DFT results

## hexagonal hafnium(III) nitride (HfN) [P63/mmc, hexagonal], 10 GPa
PBEsol results
DOS within ~0.2 eV of EF: 0.244 states/eV per atom

## tetragonal NaBiSe2 (sodium bismuth selenide) [P4/mmm, tetragonal]
AM05 results
calculated band gap: 0.00 eV

## orthorhombic K9Fe2Sn2 intermetallic [Cmcm, orthorhombic]
PBE results
largest single-site spin moment (m_max): 2.850 μB

## LaCuOSe [P4/nmm]
PBE results
volume per atom: 18.3 Å³ per atom
experimental value: volume 18.19 Å³/atom (diffraction)

## PbSnHf2O6 [P4/mmm]
PBEsol results
remark: doubtful
hole effective mass mh* harmonically averaged over directions: 0.422 m0

## CrI3 [R-3]
r²SCAN+rVV10 results
lowest zone-center optical phonon frequency (negative if imaginary): 55.21 cm^-1

## GeSb2Te4 [R-3m], -1% uniaxial strain along [1-100]
PBEsol results
volume per atom: 28.8 Å³ per atom

## Cr3Hf2ZrN6 [Amm2], at 8 GPa
PBEsol results
cell parameter a: 4.324 angstrom
cell parameter along the b axis: 4.326 angstrom
unit-cell edge length c: 12.80 angstrom
theoretical density: 9.547 g/cm³
mean nearest-neighbour distance: 2.063 angstrom
smallest first-neighbour distance of zirconium: 2.164 angstrom

## monoclinic TaNb3C2N2 [C2/m, monoclinic], under biaxial strain of +1.5% in the (100) plane
PBE results
DOS within ~0.2 eV of EF: 0.361 states/eV per atom
E(ε) − E(0): 7.760 meV atom⁻¹
mean in-plane stress σ∥ (positive = tensile): 7.610 GPa

## tetragonal RbNiFeAs2 (rubidium nickel iron arsenide) [I-4m2, tetragonal]
PET-OMat-S (machine-learned potential) results
remark: without LO-TO splitting
ω_max(Γ): 294 cm^-1

## orthorhombic Ni6AuCu2Sn3 intermetallic [Immm, orthorhombic]
PBEsol results
volume per atom: 13.3 Å³ per atom

## MgZnO2 [R-3m]
PW91 results
remark: doubtful: it includes the strain energy of another functional's geometry
total energy with respect to the R3m structure: 25.90 meV atom⁻¹